Calculated properties

GFN1-xTB (tight binding) predicts that Pb8SeTe7 in #12 has a volume of 29.5 Å³/atom.

PBEsol gives Co4GaGe3 (cobalt gallium germanide) in #146 (+1% biaxial strain in the (11-20) plane) a volume of 12.2 Å³/atom.

PBEsol predicts that InSc2AlO6 (indium scandium aluminum oxide) in #146 (+0.5% biaxial strain in the (0001) plane) has a volume of 11.1 Å³/atom.

PBEsol gives AgNiAsCl in R3m (+0.75% biaxial strain in the (0001) plane) a volume of 17.5 Å³/atom.

LDA predicts that HfV5CN5 in P3m1 (-3.6% biaxial strain in the (0001) plane) has a volume of 8.5 Å³/atom.

PBEsol predicts that Ti3SnO8 (titanium tin oxide) in #148 has a volume of 9.9 Å³/atom.

In experiments on unstrained VFe (Pm-3m), the volume is 12.32 Å³/atom (diffraction). PET-OMat-S (machine-learned potential) predicts that CsCl-type VFe (-1.5% biaxial strain in the (001) plane) has a volume of 11.8 Å³/atom.

rigid-ion Morse (force field) gives TiSnO4 in Pmn21 a volume of 11.2 Å³/atom.

PW91 gives SiPdGe in #129 a volume of 17.1 Å³/atom.

PBE+U predicts that MgGd2Al3 in P63/mmc has a volume of 22.0 Å³/atom.

r2SCAN predicts that NbW2Ge3Si3 in #107 has a volume of 14.6 Å³/atom.

PET-OMAD-S (machine-learned potential) gives Zr4AlInN2 (zirconium aluminum indium nitride) in #187 a volume of 16.6 Å³/atom.